{"compound": "MgCu₂O₄", "space_group": "I4₁/a, no. 88", "system": "under an applied pressure of 6 GPa", "method": "revPBE+D3(BJ)", "calculated bandgap energy [eV]": 0.61}
{"compound": "monoclinic CoGe", "space_group": "C2/m", "system": "+3% shear strain between [010] and [100]", "experiment": "unstrained CoGe (P213): band gap = 0 eV (metallic, no gap)", "method": "r2SCAN", "calculated bandgap energy [eV]": 0.00}
{"compound": "Pt₃NiAl₄", "space_group": "R3, no. 146", "system": "biaxially strained by +1% in the (0001) plane", "method": "PBEsol", "calculated bandgap energy [eV]": 0.00}
{"compound": "ordered AlP₀.₅As₀.₅", "space_group": "P4̄m2, no. 115", "system": "keeping the Ga₂PAs lattice", "method": "HSE06@PBE", "calculated bandgap energy [eV]": 1.89}
{"compound": "WB₂", "space_group": "P6/mmm, no. 191", "system": "keeping the MgB₂ lattice", "experiment": "unstrained WB2 (P63/mmc): band gap = 0 eV (metallic, no gap)", "method": "PBEsol", "calculated bandgap energy [eV]": 0.00}
{"compound": "Co₂Ni₂TiGe", "space_group": "P3m1, no. 156", "system": "under an applied pressure of 5 GPa", "method": "PBE", "calculated bandgap energy [eV]": 0.00}
{"compound": "ordered Hg₀.₂₅Zn₀.₇₅S", "space_group": "P4̄m2, no. 115", "system": "biaxially strained by +2.4% in the (001) plane", "method": "PBE+D3(BJ)", "calculated bandgap energy [eV]": 1.35}
{"compound": "HfWSi4", "space_group": "Amm2", "method": "r²SCAN+rVV10", "calculated bandgap energy [eV]": 0.00}